Computed values

formula	space group	system	method	result	experiment
V4Rh	C2/m	-	r²SCAN	lattice constant a 11.99 Å; lattice constant b 4.161 Å; lattice constant c 2.670 Å; density 7.702 g/cm³; mean distance to the nearest neighbour 2.497 Å; β of the conventional cell 97.22 °	-
monoclinic Pd$_8$V$_3$Nb	No. 12	-	GGA-PBEsol	lattice constant a 9.011 Å; lattice constant b 8.214 Å; lattice constant c 4.687 Å; density 10.68 g/cm³; mean distance to the nearest neighbour 2.668 Å; β of the conventional cell 100.4 °	-
orthorhombic MoP$_2$ (molybdenum diphosphide)	No. 36	-1.5% uniaxial strain along [100]	r²SCAN	lattice constant a 3.115 Å; lattice constant b 11.22 Å; lattice constant c 5.020 Å; density 5.975 g/cm³; mean distance to the nearest neighbour 2.266 Å; shortest distance from Mo to its first shell of neighbours 2.473 Å	MoP2 (Cmc21): a = 3.145, b = 11.184, c = 4.984 Å (X-ray powder diffraction, on the paper's own axes)
tetragonal Pt$_3$Cr$_2$	No. 139	-	GGA-PBEsol	lattice constant a 2.660 Å; lattice constant c 19.09 Å; density 16.95 g/cm³; mean distance to the nearest neighbour 2.592 Å	-
cubic WMgSrBaO$_6$	No. 216	at 5 GPa	r²SCAN	lattice constant a 7.935 Å; density 7.033 g/cm³; mean distance to the nearest neighbour 2.110 Å; shortest distance from Mg to its first shell of neighbours 2.047 Å; longest distance from Mg to its first shell of neighbours 2.047 Å; change in volume -3.215 %	-
orthorhombic NiSrSiGe$_2$	No. 42	-	r²SCAN	lattice constant a 6.121 Å; lattice constant b 6.125 Å; lattice constant c 9.781 Å; density 5.790 g/cm³; mean distance to the nearest neighbour 2.516 Å; mean distance from Si to its 4 nearest neighbours 2.564 Å	-
HfZrCN	Pmm2	-	r²SCAN	lattice constant a 3.230 Å; lattice constant b 5.461 Å; lattice constant c 5.575 Å; density 9.988 g/cm³; mean distance to the nearest neighbour 2.296 Å	-
Pb5S2Se3	R-3m	-	r²SCAN	lattice constant a 4.310 Å; lattice constant c 52.78 Å; density 7.842 g/cm³; mean distance to the nearest neighbour 3.040 Å	-
Bi3SbSe2Te4	R3m	+1.5% uniaxial strain along [1-100]	r²SCAN+D3(BJ)	lattice constant a 4.328 Å; lattice constant c 60.43 Å; density 7.267 g/cm³; mean distance to the nearest neighbour 3.001 Å; shortest distance from Bi to its first shell of neighbours 2.886 Å; longest distance from Bi to its first shell of neighbours 3.274 Å	-
orthorhombic Bi$_2$O$_2$S (bismuth oxysulfide)	No. 58	at 8 GPa	r²SCAN	lattice constant a 3.761 Å; lattice constant b 11.65 Å; lattice constant c 3.760 Å; density 9.721 g/cm³; mean distance to the nearest neighbour 2.441 Å; shortest distance from S to its first shell of neighbours 3.122 Å	Bi2O2S (Pnnm): a = 3.874 Å (X-ray diffraction, on the paper's own axes)
Ti2TaMo3	Cmmm	+1% uniaxial strain along [100]	r²SCAN	lattice constant a 4.572 Å; lattice constant b 13.25 Å; lattice constant c 3.181 Å; density 9.728 g/cm³; mean distance to the nearest neighbour 2.704 Å; shortest distance from Ta to its first shell of neighbours 2.745 Å	-
zinc-blende mercuric selenide	No. 216	-	r²SCAN	lattice constant a 6.193 Å; density 7.819 g/cm³; mean distance to the nearest neighbour 2.682 Å; mean distance from Hg to its 4 nearest neighbours 2.682 Å	a = 6.084 Å (cubic), density 8.26 g/cm³ (tiemannite, given as specific gravity of mineral)
trigonal Zn$_3$Hg$_2$Cd$_3$S$_8$	No. 156	at 4.5 GPa	HSE06	lattice constant a 3.942 Å; lattice constant c 26.23 Å; density 5.604 g/cm³; mean distance to the nearest neighbour 2.397 Å; shortest distance from Zn to its first shell of neighbours 2.298 Å; longest distance from Zn to its first shell of neighbours 2.377 Å	-
beta-yttrium pyrosilicate	No. 12	-2% biaxial strain in the (001) plane	r²SCAN	lattice constant a 6.746 Å; lattice constant b 8.811 Å; lattice constant c 4.832 Å; density 4.079 g/cm³; mean distance to the nearest neighbour 1.734 Å; shortest distance from Y to its first shell of neighbours 2.226 Å	Y2Si2O7 (C2/m): a = 6.873, b = 8.97, c = 4.718 Å (298 K, on the paper's own axes); unstrained Y2Si2O7 (keiviite, monoclinic, thortveitite group, C2/m): density 4.05 g/cm³
trigonal SnYCsCl$_6$	No. 149	-2.25% biaxial strain in the (0001) plane	r²SCAN	lattice constant a 7.079 Å; lattice constant c 7.806 Å; density 2.712 g/cm³; mean distance to the nearest neighbour 2.759 Å; shortest distance from Cl to its first shell of neighbours 2.643 Å; longest distance from Cl to its first shell of neighbours 2.827 Å	-
tetragonal Ca$_2$Cs$_2$AsSb	No. 99	-	r²SCAN	lattice constant a 5.316 Å; lattice constant c 8.603 Å; density 3.706 g/cm³; mean distance to the nearest neighbour 3.320 Å	-
monoclinic LuTaO$_4$ (lutetium tantalate)	No. 12	-	r²SCAN	lattice constant a 13.30 Å; lattice constant b 3.948 Å; lattice constant c 7.030 Å; density 7.890 g/cm³; mean distance to the nearest neighbour 1.959 Å; β of the conventional cell 106.7 °	LuTaO4 (phase not stated): density 9.75 g/cm³
tetragonal Sr$_2$P	No. 141	-	r²SCAN	lattice constant a 6.050 Å; lattice constant c 13.47 Å; density 2.778 g/cm³; mean distance to the nearest neighbour 3.012 Å	-
trigonal W$_3$Ti$_2$CN$_4$	No. 156	-	r²SCAN	lattice constant a 2.880 Å; lattice constant c 13.95 Å; density 11.86 g/cm³; mean distance to the nearest neighbour 2.143 Å	-
rhombohedral Cu$_3$PtTa$_2$	No. 166	-	r²SCAN	lattice constant a 4.880 Å; lattice constant c 12.34 Å; density 14.63 g/cm³; mean distance to the nearest neighbour 2.590 Å	-
cubic GaBa$_2$SbO$_6$	No. 225	-	r²SCAN	lattice constant a 8.059 Å; density 7.132 g/cm³; mean distance to the nearest neighbour 2.175 Å	-
CsCl-type ruthenium monosilicide	No. 221	-	r²SCAN	lattice constant a 2.913 Å; density 8.676 g/cm³; mean distance to the nearest neighbour 2.523 Å	a = 2.9 Å (α, CsCl type), density 8.5 g/cm³ (β, B2)
orthorhombic Al$_6$Ga$_3$ZrHf$_2$	No. 69	at 2 GPa	r²SCAN	lattice constant a 5.475 Å; lattice constant b 8.994 Å; lattice constant c 16.44 Å; density 6.722 g/cm³; mean distance to the nearest neighbour 2.735 Å; shortest distance from Al to its first shell of neighbours 2.734 Å	-
m-hafnia	-	at 6 GPa	r²SCAN	lattice constant a 5.041 Å; lattice constant b 5.180 Å; lattice constant c 5.186 Å; density 10.45 g/cm³; mean distance to the nearest neighbour 2.059 Å; shortest distance from O to its first shell of neighbours 2.029 Å	HfO2 (P21/c): a = 5.117, b = 5.175, c = 5.291 Å (on the paper's own axes); HfO2 (monoclinic, P21/c) at ambient pressure: density 10.3 g/cm³ (powder)